Crystal, Space group, Functional, Volume [Å³/atom], lab value
A15 Mo3Al, #223, LDA, 15, -
cubic BaF2, #225, WC, 20, volume 19.86 Å³/atom (diffraction)